Calculated properties

Crystal	Symmetry	Theory	Atomic volume [Å³/atom]	experiment
orthorhombic Ba<sub>6</sub>SbSe<sub>4</sub>	No. 63	r²SCAN+rVV10	39.0	-
hexagonal NaBa<sub>4</sub>Ru<sub>3</sub>O<sub>12</sub>	No. 186	r2SCAN meta-GGA	14.0	volume 13.99 Å³/atom (diffraction)
cubic Au<sub>7</sub>As	No. 225	r2SCAN meta-GGA	17.8	-
Mg2CdBr6	P-31m	r²SCAN+rVV10	27.3	-
KTl2PbCl5	Cmc21	r²SCAN+rVV10	32.0	-
triclinic C<sub>11</sub>H<sub>13</sub>ClN<sub>2</sub>O	No. 2	r²SCAN+rVV10	9.3	volume 9.93 Å³/atom (296 K, diffraction)
rhombohedral Cr<sub>3</sub>Nb(PO<sub>4</sub>)<sub>6</sub>	No. 146	r²SCAN+U	12.8	-
tetragonal ScAu<sub>4</sub>Zn<sub>3</sub>	No. 123	r2SCAN meta-GGA	16.6	-
NiRhTe4	P2/m	r²SCAN+rVV10	23.4	-
Hf3NiSb7	Pnma	r2SCAN meta-GGA	22.5	-
tetragonal YCu<sub>4</sub>Au<sub>8</sub>	No. 139	r2SCAN meta-GGA	16.6	-
triclinic AgCu<sub>2</sub>PuCl<sub>8</sub>	No. 2	r²SCAN+rVV10	24.4	-
orthorhombic LaPdAl<sub>3</sub>	No. 62	r2SCAN meta-GGA	20.2	-
monoclinic Na<sub>3</sub>Cu<sub>2</sub>SbO<sub>6</sub>	No. 12	r²SCAN+U	11.2	-
CaY2Zn	P4mm	r2SCAN meta-GGA	29.8	-
tetragonal Y<sub>2</sub>MgAl<sub>2</sub>	No. 127	r2SCAN meta-GGA	24.5	-